Calculated properties

Within HSE06, copper-site vanadium in monoclinic ordered CuGaTe₀.₅S₁.₅ (space group C2, monoclinic) is found to have a transition level above valence band (+1/-1) of 1.41 eV and a transition level below conduction band (+1/-1) of 0.36 eV.

When Nb (Im-3m) is measured, the activation energy of diffusion is 6.76 eV (for W). Diffusion of the W_Nb-V_Nb complex in bcc niobium (space group Im-3m, cubic) was studied in r²SCAN, where its migration barrier (in all three dimensions) equals 1.38 eV, its top of the highest hop in which the guest moves equals 1.38 eV, its activation energy of diffusion equals 4.11 eV, its vacancy formation energy equals 2.82 eV and its solute-vacancy binding energy (positive if they attract) equals 0.09 eV.

Cr2IrTe6 (space group C2/m) was studied in r2SCAN+rVV10, where its calculated layer band gap equals 0.00 eV.

Within r²SCAN, orthorhombic NiYSi₃(131) (space group Cmmm, orthorhombic) (outermost layer NiSi₃, subsurface 2 Y) is found to have a work function of 4.00 eV.

Within r2SCAN with HSE06 band edges, the oxygen vacancy (V_O) in orthorhombic magnesium diselenite (space group Pbcn, orthorhombic) (8d site (0.19, 0.21, 0.16)) (remark: further charges may be stable) is found to have a unpaired electrons (charge +2) of 0.00, a unpaired electrons (charge +1) of 1 and a unpaired electrons (charge 0) of 0.00.

monoclinic BaP₂(10-1) (space group P2₁/c, monoclinic) (outermost layer half a layer of Ba, subsurface Ba and P, from the bulk band edges) was studied in r2SCAN+rVV10, where its ionization potential equals 3.39 eV.

Within r2SCAN with HSE06 band edges, selenium-site nitrogen (N_Se) in kesterite-type CZTSe (defect formation energy minimized over growth conditions) is found to have a formation energy with Fermi level at valence band top (charge 0) of 3.13 eV and a formation energy with Fermi level at valence band top (charge -1) of 3.15 eV.

The (0001) surface of TlNdTe2 (space group R-3m) (ending in half a plane of Tl over Te, from the bulk band edges) was studied in HSE06 (remark: 4f levels left out), where its ionization potential equals 3.59 eV.

Beryllium-site lithium (Li_Be) in tetragonal BeCu₂SiS₄ (space group I-42m, tetragonal) (defect formation energy minimized over growth conditions) was studied in r2SCAN with HSE06 band edges (remark: further charges may be stable), where its formation energy with Fermi level in mid gap equals -0.39 eV.

tetragonal Sn₂Ag₂Sr(101) (space group I4/mmm, tetragonal) (outermost layer half a layer of Sr, subsurface Ag) was studied in r²SCAN, where its tensile surface stress averaged over directions equals 0.3 N/m.

Strontium-site lithium (Li_Sr) in tetragonal strontium gallium tantalate (space group I4/m, tetragonal) (defect formation energy minimized over growth conditions) was studied in r2SCAN with HSE06 band edges, where its formation energy with Fermi level in mid gap equals 0.55 eV.

Within r2SCAN+rVV10, trigonal Nb₃SeI₇ (space group P3m1, trigonal) is found to have an exfoliation energy of 18.9 meV/Å², an exfoliation energy of 87 meV/atom, a layer step in vacuum level of 0.87 eV, a layer thickness between outermost nuclei of 3.72 Å and a layer strain when freed of 0.0 %.

In the lab, MoSeS (P3m1) shows an optical gap of 1.78 eV (film, 1 layer, 0 K, photoluminescence of the neutral exciton). 3R-MoSeS (space group R3m) was studied in r2SCAN+rVV10, where its calculated band gap equals 0.94 eV.

orthorhombic Fe₂LaCaO₆(010) (space group Pmn2₁, orthorhombic) (outermost layer 2 O, subsurface Ca) was studied in r²SCAN, where its moment within spheres of topmost atoms (Fe) equals 2.94 μB.

Within r²SCAN, tetragonal Sc₂VO₈As(100) (space group I-4m2, tetragonal) (outermost layer 2 O, subsurface Sc₂VO₄As, from the bulk band edges) is found to have an electron affinity of 4.69 eV.

tetragonal ZnCuPt₂(001) (space group I4/mmm, tetragonal) (outermost layer 2 Pt, subsurface CuZn and, on the other side, outermost layer CuZn, subsurface 2 Pt) was studied in r²SCAN, where its mean surface energy equals 2.01 J/m² and its mean tensile surface stress averaged over directions equals 2.2 N/m.